## Cd2Zn2S3Se (P3m1)
PET-OMat-S (machine-learned potential) results
bulk modulus: 56 GPa

## Mg2Pb3S4Se (#44)
GGA-PBEsol results
volume: 23 Å³/atom

## ilmenite-type LiNbO3 (R-3), +1.2% biaxial strain in the (10-10) plane
PET-OMAD-S (machine-learned potential) results
volume: 11 Å³/atom
experiment: unstrained LiNbO3 (R-3): volume 11.26 Å³/atom (diffraction)

## HfZrC2 (P4/mmm)
GGA-PBEsol results
volume: 12 Å³/atom

## AsTaCl8 (P2)
PET-OMat-S+D3(BJ) (machine-learned potential) results
remark: without LO-TO splitting
highest zone-center phonon: 393 cm-1

## NbZrTi2O8 (#25)
RPBE results
remark: doubtful: the run may have ended in a false, metastable or unconverged electronic or spin state
magnetic moment: 0.0 μB/atom

## MgZnCl4 (#10), lattice parameters set to CdZnCl4 values
HSE06@PBE results
calculated smallest direct gap: 5.344 eV

## CrFePtNi (#25)
r²SCAN results
lattice constant a: 2.706 Å
lattice constant b: 3.617 Å
lattice constant c: 5.263 Å
density: 11.66 g/cm³
mean distance to the nearest neighbour: 2.511 Å
shortest distance from Fe to its first shell of neighbours: 2.439 Å

## PtPdGeSi (P21/m), +1% biaxial strain in the (100) plane, other dimensions held
r²SCAN results
density of states within about 0.2 eV of the Fermi level: 0.269 states/eV per atom
energy relative to the unstrained cell: 3.194 meV/atom
mean in-plane stress, positive in tension: 3.268 GPa

## RuGe (#194), starting from the NiAs-type structure
PET-OMat-S (machine-learned potential) results
volume: 16 Å³/atom

## MnTe (P63/mmc)
GGA-PBE results
remark: doubtful
density of states within about 0.2 eV of the Fermi level: 0.332 states/eV per atom

## TiNbCo6 (#187)
GGA-PBEsol results
remark: doubtful
volume: 11 Å³/atom

## SiGe (Pmma)
PET-OMAD-S (machine-learned potential) results
formation energy: 0.0 eV/atom

## EuMg2Sb2 (#164), at 6 GPa
GGA-PBE results
largest spin moment on one atom: 6.794 μB

## InGaPAs (#156), biaxial ε∥ = +0.5%, (11-20) plane
PET-OMat-S+D3(BJ) (machine-learned potential) results
lowest optical phonon at the zone centre (negative if imaginary): 47.76 cm⁻¹

## TiW2NbO8 (#47)
GGA-PBE results
volume: 11 Å³/atom

## aluminium nitride (#216)
LDA results
energy relative to the wurtzite structure: 22.57 meV/atom

## TiPt3Se4Te4 (P3m1)
PBE+D3(BJ) results
volume: 22 Å³/atom

## Heusler Ni2MnIn, biaxial ε∥ = -1.6%, (001) plane
optB86b-vdW results
calculated band gap: 0.0 eV

## In2AlSb3 (#164)
r²SCAN results
density of states within about 0.2 eV of the Fermi level: 0.560 states/eV per atom
shear modulus (Hill average): 16.35 GPa
Young's modulus (Hill average): 44.81 GPa
elastic constant C11: 77.57 GPa
elastic constant C12: 45.60 GPa
elastic constant C13: 50.64 GPa

## HfZr3C3N (#160), +2.4% biaxial (0001) strain at constant perpendicular cell length
rev-vdW-DF2 results
density of states within about 0.2 eV of the Fermi level: 0.158 states/eV per atom

## WTaRh3Al7 (#149)
PET-OMAD-S (machine-learned potential) results
shear modulus (Hill average): 66.93 GPa
Young's modulus (Hill average): 176.1 GPa
elastic constant C11: 253.4 GPa
elastic constant C12: 132.8 GPa
elastic constant C13: 92.87 GPa
elastic constant C33: 287.3 GPa

## La4Ni3O8 (I4/mmm), -1% biaxial strain in the (001) plane
CHGNet 0.3.0 (machine-learned potential) results
volume: 14 Å³/atom
experiment: unstrained La4Ni3O8 (I4/mmm): volume 13.72 Å³/atom (diffraction)

## half-Heusler yttrium palladium bismuthide (#216)
MACE-MPA-0 (machine-learned potential) results
shear modulus (Hill average): 30.91 GPa
Young's modulus (Hill average): 81.56 GPa
elastic constant C11: 123.5 GPa
elastic constant C12: 51.12 GPa
elastic constant C44: 27.82 GPa
Poisson's ratio (Hill average): 0.319

## ThCo2 (P6/mmm)
r²SCAN results
density: 11.02 g/cm³
mean distance to the nearest neighbour: 2.524 Å
lattice constant a: 3.960 Å
lattice constant c: 3.883 Å
mean distance from the Co site to its 3 nearest neighbours: 2.286 Å

## FeZnPBr (Pm)
GGA-PBE results
volume: 19 Å³/atom

## InAlSb2 (#115), biaxial ε∥ = -2.25%, (001) plane
HSE06@PBE results
calculated smallest direct gap: 0.949 eV

## CaMg7Ge4 (#215)
PET-OMAD-S+D3(BJ) (machine-learned potential) results
shear modulus (Hill average): 35.68 GPa
Young's modulus (Hill average): 87.31 GPa
elastic constant C11: 104.0 GPa
elastic constant C12: 26.92 GPa
elastic constant C44: 33.90 GPa

## marcasite FeS2 (Pnnm), -2% biaxial strain in the (001) plane
GGA-PBE results
electron effective mass: 1.48 m_e

## RuCo3Si8 (#65)
LDA results
density of states within about 0.4 eV of the Fermi level: 0.384 states/eV per atom

## Hf2Ta3C5 (#166), at 1.5 GPa
r²SCAN results
calculated band gap: 0.0 eV

## tetragonal BiOCl (P4/nmm), at 6 GPa
PBE+D3(BJ) results
volume: 17 Å³/atom
experiment: BiOCl (P4/nmm) at ambient pressure: volume 18.52 Å³/atom (diffraction)